Simulation summary

formula	symmetry	system	theory	remark	V/N [A^3/atom]	experiment
Cs$_2$SnBr$_4$Cl$_2$	I4/mmm, #139	-	MACE-MPA-0 (machine-learned potential)	-	38.1	-
CuMgSe$_2$	R3m, #160	[0001] axis strained uniaxially by +2%	RPBE	-	25.9	-
BaSrTi2O6	Pm	+1.5% uniaxial strain along [010]	PET-OMAD-S (machine-learned potential)	-	12.3	-
orthorhombic tridymite (silicon(IV) oxide)	C222$_1$, #20	ε$_{biax}$ = +1% in the (001) plane	MACE-MPA-0 (machine-learned potential)	-	16.1	unstrained SiO2 (C2221): volume = 15.08 Å³/atom (diffraction)
SrCdAsBr	Pmm2, #25	-	PBEsol	-	29.7	-
ordered SrHf$_{0.5}$Ti$_{0.5}$O$_3$	P4/mmm, #123	under an applied pressure of 6 GPa	PBEsol	-	12.4	-
ordered FeNi$_2$Ge$_{0.5}$Si$_{0.5}$	P4/mmm, #123	ε$_{biax}$ = +1% in the (001) plane	PET-OMat-S (machine-learned potential)	-	11.5	-
WMoCuAl$_5$	P4/mmm, #123	-	PBE	-	14.8	-
La$_2$FeO$_4$	Fmmm, #69	-	r2SCAN	not the ground state	13.8	-
silver chromium dioxide	C2/m, #12	ε$_{biax}$ = -1.5% in the (010) plane	SevenNet-l3i5 (machine-learned potential)	-	12.5	unstrained AgCrO2 (R-3m): volume = 11.90 Å³/atom (diffraction)
zirconium(IV) oxide	Pca2$_1$, #29	-	PBEsol	-	11.2	volume = 11.28 Å³/atom (diffraction)
BaZrTi2O7	Imma	-	r2SCAN	-	12.4	-